{"compound": "rock-salt ScN", "space_group": "Fm-3m", "method": "SevenNet-l3i5 (machine-learned potential)", "volume [Å^3/atom]": 11, "experimental value": "volume 11.39 Å³/atom (diffraction)"}
{"compound": "NiAs-type NiSe", "method": "DFT (LDA)", "volume [Å^3/atom]": 14, "experimental value": "volume 15.55 Å³/atom (diffraction)"}
{"compound": "ordered Hg0.5Cd0.5Se0.5Te0.5", "space_group": "Pmm2", "method": "DFT-r2SCAN", "volume [Å^3/atom]": 32}
{"compound": "fcc Ca", "space_group": "Fm-3m", "system": "at 1 GPa", "method": "optB88-vdW", "volume [Å^3/atom]": 38, "experimental value": "Ca (Fm-3m) at ambient pressure: volume 43.34 Å³/atom (diffraction)"}
{"compound": "NbRu2Ir", "space_group": "P4/mmm", "method": "DFT-r2SCAN", "volume [Å^3/atom]": 15}
{"compound": "ordered PbS0.5Se0.5", "space_group": "P3m1", "method": "DFT-PBEsol", "volume [Å^3/atom]": 33}
{"compound": "IrAl3", "space_group": "P63/mmc", "method": "DFT-r2SCAN", "volume [Å^3/atom]": 15}
{"compound": "O3-NaRhO2", "method": "DFT-PBE", "volume [Å^3/atom]": 11, "experimental value": "volume 10.75 Å³/atom (diffraction)"}